Simulation summary

Calculations on ordered Sn0.8Ge0.2Se (space group I4) with MS0 yield a computed smallest direct gap of 0.549 eV.
Calculations on SO2 (space group Aea2) (+1.6% uniaxial strain along [100]) with PET-OMat-S+D3(BJ) (machine-learned potential) yield an energy relative to the unstrained cell of 0.186 meV/atom and a uniaxial stress, positive in tension of 0.210 GPa.
With HSE, we obtain for ZnGeP2 (zinc germanium phosphide) (space group Aem2) a computed band gap of 0.9 eV. In experiments on ZnGeP2 (chalcopyrite, I-42d), the band gap is 2.2 eV (298 K).
With r2SCAN+D3(BJ), we obtain for As4Se3 (tetraarsenic triselenide) (space group R-3m) a density of 5.609 g/cm³, a mean distance to the nearest neighbour of 2.610 Å, a lattice constant a of 3.754 Å, a lattice constant c of 78.09 Å and a mean distance from the As site to its first shell of neighbours of 2.639 Å.
Calculations on C12H16CdN2S8 (space group C2/m) with DFT-LDA (remark: doubtful) yield a hole mass (harmonic mean over directions) of 2.801 m_e.
Calculations on rocksalt tin telluride (space group Fm-3m) (+0.5% [111] uniaxial strain) with PET-OMat-S (machine-learned potential) yield a volume of 33 Å³ per atom. Experiment gives unstrained SnTe (Fm-3m) a volume of 31.45 Å³/atom (diffraction).
Calculations on Hf3VMoC5 (space group Cm) with MS0 yield a density of states within about 0.2 eV of the Fermi level of 0.294 states/eV per atom.
Calculations on HfMnRhIr (space group P-42m) with r²SCAN yield a net moment of 1.3 μB per atom.
With MACE-MPA-0 (machine-learned potential), we obtain for IrGe2 (space group Fm-3m) a lowest optical phonon at the zone centre (negative if imaginary) of 154.0 cm⁻¹.
Calculations on PbHgS2 (space group P4/mmm) with HSE (remark: doubtful: it includes the strain energy of another functional's geometry) yield an energy of formation of -0.2 eV per atom.
Calculations on CCl3F3Si (space group C2/m) (+1.6% [100] uniaxial strain) with r2SCAN+D3(BJ) (remark: doubtful) yield a hole mass (harmonic mean over directions) of 2.722 m_e.
Calculations on CsBiSSe (space group R3m) with GGA-PBEsol yield a lowest optical phonon at the zone centre (negative if imaginary) of 43.96 cm⁻¹, a mean electronic relative permittivity of 8.659 and a long-wavelength refractive index (mean over directions) of 2.943.
With GGA-PBEsol, we obtain for FeRhNi2 (space group P4/mmm) a net moment of 1.2 μB per atom.
With HSE, we obtain for GaInPAs (space group Pmm2) (2 GPa) a volume of 24 Å³ per atom.
Calculations on NiCu3Ru5 (space group Imm2) (+0.5% isotropic strain within the (001) plane) with r²SCAN yield a volume of 13 Å³ per atom.
With GGA-PBEsol, we obtain for InLaS2 (space group R-3m) (remark: without LO-TO splitting) a top optical phonon of 303 cm⁻¹.
Calculations on Sr2ZnGeN (space group P21/m) with HSE12s yield a computed band gap of 0.0 eV.
Calculations on Rh4Ni (space group R-3m) with rMS-RPBEl (remark: doubtful: it includes the strain energy of another functional's geometry) yield an energy of formation of 0.0 eV per atom.
Calculations on PdNi6 (space group R-3m) with GGA-PBEsol yield a volume of 11 Å³ per atom.
With optB86b-vdW+U, we obtain for U3O8 (space group Cmmm) (started as Cmmm) a net moment of 0.2 μB per atom.
With r²SCAN, we obtain for AgCuSnTe3 (space group P21/m) (-1.6% uniaxial strain along [100]) a longest distance from Sn to its first shell of neighbours of 3.083 Å and a mean transverse strain of 0.389 %.
With PET-OMat-S (machine-learned potential), we obtain for Mg2SnSiN4 (space group Aem2) a bulk modulus of 135 GPa.
With optB88-vdW, we obtain for La8As2Te4SeS (space group C2/m) (remark: doubtful: it includes the strain energy of another functional's geometry) an energy of formation of -1.8 eV per atom.
With RPA@r2SCAN, we obtain for InSnBi (space group I4mm) (remark: doubtful: it includes the strain energy of another functional's geometry) an energy of formation of 0.1 eV per atom.